First-principles data

formula  symmetry  system  theory  remark  v_L (polycrystal) [km s⁻¹]  S-wave velocity of the polycrystalline material [km s⁻¹]  Debye temperature from elastic constants [K]  lab value
Ir3RhAl4  No. 229  -  DFT (PBE)  -  5.482  2.935  408.2  -
W2TiVO8  Immm  -  DFT (PBE)  not the ground state  7.055  3.919  585.3  -
B1 indium nitride  -  in the ScN lattice  PET-OMAD-S (machine-learned potential)  -  7.056  3.739  557.1  unstrained InN (P63mc): Debye temperature = 660 K (calorimetric, fit over narrow temperature range, heat capacity Debye fit)
Ga2AlAs3  No. 21  -  GFN1-xTB (tight binding)  -  4.565  2.480  288.8  -
Hf3TiN4  No. 221  -  MACE-MPA-0 (machine-learned potential)  -  6.258  3.403  504.6  -
rock-salt tin telluride  No. 225  -  r2SCAN meta-GGA  -  3.552  2.063  213.9  longitudinal speed of sound = 3.23 km/s (298 K), transverse speed of sound = 1838 m/s, Debye temperature = 170.5 K (NaCl type, 4.5e+20 carriers per cm³, from elastic constants)
Pb2TiSnO6  No. 225  -  MACE-MPA-0+D3(BJ) (machine-learned potential)  -  4.987  1.982  284.2  -
rock-salt SnSe  Fm-3m  -  r2SCAN meta-GGA  -  4.016  2.315  254.7  SnSe (Pnma): transverse speed of sound = 1250 m/s, or 1.25 km/s (ultrasonic pulse echo); SnSe (orthorhombic, Pnma): Debye temperature = 210 K (80 K); SnSe (α, Pnma): longitudinal speed of sound = 2717 m/s, or 2.717 km/s
CoPd3  Pm-3m  -  SevenNet-l3i5 (machine-learned potential)  -  5.090  2.512  344.1  -
rock-salt gallium nitride  No. 225  -  GFN1-xTB (tight binding)  -  5.611  3.208  476.6  GaN (P63mc): longitudinal speed of sound = 7.799 km/s (single crystal, average of measured single-crystal elastic constants), transverse speed of sound = 4.444 km/s (single crystal, average of measured single-crystal elastic constants), Debye temperature = 600 K (298 K)
Au  Fm-3m  -  PET-OMat-S (machine-learned potential)  -  2.723  0.389  50.68  longitudinal speed of sound = 3.24 km/s (polycrystal, 295 K), transverse speed of sound = 1200 m/s (293 K, hard drawn), Debye temperature = 170 K (approximate)
L12 TiAl3  Pm-3m  -  EAM (force field)  -  5.056  2.688  348.0  TiAl3 (I4/mmm): Debye temperature = 681 K (single crystal, 295 K, from elastic constants, ultrasonic velocities)
In2Ga2AlP5  C2  C2 order  PET-OMat-S+D3(BJ) (machine-learned potential)  -  5.570  3.086  364.1  -
rock-salt germanium monosulfide  -  -  r2SCAN meta-GGA  -  5.608  3.475  423.5  -
Ag3Ni  No. 221  -  EAM (force field)  -  4.155  2.019  268.9  -
fcc Fe  Fm-3m  -  DFT (PBE)  not the ground state; doubtful  6.480  4.003  599.6  Fe (Im-3m): longitudinal speed of sound = 5950 m/s (polycrystal, electrolytic), transverse speed of sound = 3240 m/s (293 K), Debye temperature = 477 K (calorimetric, limit T to 0 K)
fcc palladium  -  -  GFN1-xTB (tight binding)  -  3.793  0.870  117.9  longitudinal speed of sound = 4.68 km/s (polycrystal), transverse speed of sound = 1900 m/s (fcc), Debye temperature = 275 K (fcc, calorimetric, approximate)
Cu2S (copper(I) sulfide)  No. 224  -  revPBE  doubtful  4.062  0.957  118.4  Cu2S (α, Aem2): Debye temperature = 300 K
HfRuSi  No. 216  -  MACE-MPA-0 (machine-learned potential)  -  4.752  2.240  284.9  -
Ti  P6/mmm  -  DFT (PBEsol)  -  6.543  3.649  475.4  Ti (P63/mmc): longitudinal speed of sound = 6.1 km/s (isotropic), transverse speed of sound = 3125 m/s, or 3.125 km/s (298 K), Debye temperature = 420 K (low-temperature value)
Eu3Pd4In4  No. 217  -  MACE-MPA-0 (machine-learned potential)  -  3.210  1.339  153.1  -
EuGe2-type calcium disilicide  -  -  DFT (PBEsol)  -  6.474  3.597  433.5  -
Mn3Sb  No. 221  -  SevenNet-l3i5 (machine-learned potential)  -  5.990  3.224  446.2  -
Ca3CSe  No. 221  -  PET-OMat-S (machine-learned potential)  -  6.038  3.821  432.3  -